## cubic NbC, (001) slab, 6.7 Å thick film
PBE results
mean distance to the nearest neighbour: 2.169 Å
distance between the film's outermost nuclei: 4.625 Å
shortest distance between two atoms: 2.089 Å

## NaN₃ (C2/m, #12), (100) slab, 14.8 Å thick film
optB86b-vdW results
ionization potential: 5.65 eV

## Ti₄CN₃ (Pmmm, #47), Cl atom occupying a N lattice site (Cl_N) (site 2 of 2), with 16.7% chlorine
PBE results
density of states within about 0.4 eV of the Fermi level: 0.451 states/eV per atom

## Fe3Si (Fm-3m), Al substituting for Si, 1 in 8
PBEsol results
lattice constant a: 5.548 Å
mean distance from the doped site to its 8 nearest neighbours: 2.443 Å
change in volume per atom: 0.897 %

## ordered Cd₀.₅Zn₀.₅Sn₀.₅Ge₀.₅O₃ (R3, #146)
SevenNet-0 (machine-learned potential) results
formation energy: -1.51 eV/atom

## CdZnSe2 (Pmc21)
revPBE results
computed widest gap near the Fermi level: 0.869 eV
computed gap between filled and empty levels: 0.869 eV
lab value: CdZnSe2 (alloy, F-43m): band gap 2.1 eV (experimental value quoted from Adachi's 2009 compilation)

## ordered Ta₀.₅Nb₀.₅N (P6̄m2, #187), (112̄0) slab, 8.8 Å thick film
PBE results
work function: 4.33 eV

## CoNiGeSi (P2₁/m, #11), (010) slab, 6.5 Å thick film
LDA results
density of states within about 0.2 eV of the Fermi level: 0.725 states/eV per atom